compound	space group	system	experiment	theory	remark	result
rock-salt potassium chloride	Fm-3m	-	a = 6.293 Å (sylvite, rock salt, 298 K, X-ray diffraction)	revPBE+D3	-	a-axis length 6.323 Å
α-bismuth	-	-	bulk modulus = 31.5 GPa (298 K, isothermal)	r2SCAN+rVV10, Reuss's bound, as under hydrostatic pressure	-	bulk modulus 32 GPa
FeSi-type PtAl	-	-	formation enthalpy = -199.9 kJ/mol (quoted from the de Boer and Pretorius compilations)	OFR2	-	E_f -1.04 eV per atom
hexagonal CaTa4O11	P6322	-	-	rev-vdW-DF2	-	E_f -3.11 eV per atom
monoclinic CaSi2O5	-	-	-	MS2	-	second-order elastic constant C33 372 GPa; second-order elastic constant C44 24.4 GPa; second-order elastic constant C66 94.1 GPa
orthorhombic KV2O4(IO3)3	Ima2	structure relaxed at the r²SCAN level	-	DD-r2SCANH with spin-orbit coupling	-	theoretical bandgap energy 3.42 eV
tetragonal TbB4 (terbium tetraboride)	P4/mbm	-	bulk modulus = 176.1 GPa (powder, 295 K, diamond-cell XRD to 10 GPa)	revPBE	-	bulk modulus 174 GPa
chalcopyrite silver thiogallate	I-42d	-	highest zone-centre phonon = 368 cm⁻¹ (a transverse E mode)	PET-MAD, harmonic, on a structure that the potential relaxed and DFT didn't	without LO-TO splitting	highest Γ-point phonon frequency 345 1/cm
monoclinic BaCuB2O5	C2	-	static permittivity = 7.3 (ceramic, microwave frequency)	GGA-PBE	-	static relative permittivity 9.8
scheelite-type calcium tungsten oxide	-	structure relaxed at the r²SCAN level	refractive index = 1.92 (at 430 nm), size of the birefringence = 0.017 (scheelite, single crystal, natural gem mineral)	GGA-PBEsol	on the structure from r²SCAN, of the electrons alone, at long wavelengths	optical index n 1.97; n_max − n_min 0.0160
sursassite Mn2Al3Si3O11(OH)3	-	-	-	AM05	-	theoretical bandgap energy 2.30 eV
NaCl-type calcium telluride	-	-	cohesive energy = 662 kJ/mol (heats of formation)	r²SCAN	-	energy required to separate the solid into free neutral atoms 4.10 eV per atom
cubic YbB6 (ytterbium hexaboride)	Pm-3m	-	band gap = 0.32 eV (cubic hexaboride (CsCl-type arrangement), single crystal, 30 K, ARPES with K-dosing and non-parabolic dispersion fits)	r2SCAN0	-	theoretical bandgap energy 0.52 eV
scheelite-type calcium molybdate	I41/a	-	formation enthalpy = -1546 kJ/mol, or -2.671 eV/atom (298 K, Kubaschewski's thermochemical tables)	PET-OMATPES (a learned potential that was trained on r2SCAN), at its own relaxed structure and not DFT's	-	E_f -2.74 eV per atom
tetragonal Li2PbGeS4	I-42m	-	-	DFT-LDA	-	cell volume per atom 19.6 Å^3/atom
monoclinic SrGa2O4 (strontium gallate)	P21/c	-	volume = 14.42 Å³/atom (diffraction)	DFT-LDA	-	cell volume per atom 13.7 Å^3/atom
α-tin	-	-	band gap = 0 eV (at an unstated temperature)	optB86b-vdW	-	theoretical bandgap energy 0.00 eV
orthorhombic ZnGeN2	Pna21	-	band gap = 3.2 eV	HSE06+D3	-	theoretical bandgap energy 3.44 eV
gray selenium	-	-	band gap = 1.8 eV (298 K)	HSE	-	theoretical bandgap energy 2.41 eV
triclinic BaPd(IO3)4	P1	-	-	rVV10	-	a-axis length 5.749 Å; lattice constant b 7.364 Å; c lattice constant 8.118 Å; lattice angle α 105.54 °; β angle 94.07 °; interaxial angle gamma 112.57 °
η-Ti4Ni2O	-	-	-	r2SCAN+D4	-	net spin moment 0.40 μB/atom
alpha-quartz-type GaAsO4	P3121	-	volume = 13.63 Å³/atom (293 K, diffraction)	LAK	-	cell volume per atom 13.8 Å^3/atom
copper metaborate CuB2O4	-	-	a = 11.484, c = 5.62 Å (tetragonal)	B3LYP	-	a-axis length 11.551 Å; c lattice constant 5.675 Å
hcp osmium	-	-	volume = 13.98 Å³/atom (diffraction)	LAK	-	cell volume per atom 14.3 Å^3/atom
eta-TiNi3	-	-	-	vdW-DF3-opt2	-	bulk modulus 204 GPa
rhombohedral Bi2Te3	R-3m	-	a = 4.38 Å (trigonal)	rev-vdW-DF2	-	a-axis length 4.423 Å; c lattice constant 31.160 Å
K2Mn(SO4)2·2H2O	P-1	-	-	RPBE	it relaxed far from the starting structure; in its own antiferromagnetic order	net spin moment 0.00 μB/atom
AlV4S8	F-43m	-	a = 9.656 Å (X-ray powder diffraction)	r²SCAN	-	a-axis length 9.700 Å
orthorhombic GdPd	Cmcm	-	a = 3.736, b = 10.55, c = 4.548 Å (diffraction, on the paper's own axes)	PBE0	-	a-axis length 3.782 Å; lattice constant b 10.637 Å; c lattice constant 4.614 Å
crednerite (CuMnO2)	-	-	-	vdW-DF2	in its own antiferromagnetic order	net spin moment 0.00 μB/atom
MgTa2O6	P42/mnm	-	refractive index = 2.18 (along c, direct focusing in a polarizing microscope)	DFT-LDA	of the electrons alone, at long wavelengths	optical index n 2.27; n_max − n_min 0.105
alamosite (lead metasilicate)	-	-	a = 11.195, b = 7.037 Å (single crystal, single-crystal X-ray diffraction, on the paper's own axes)	optB86b-vdW	-	a-axis length 11.218 Å; lattice constant b 7.052 Å; c lattice constant 13.009 Å; β angle 119.45 °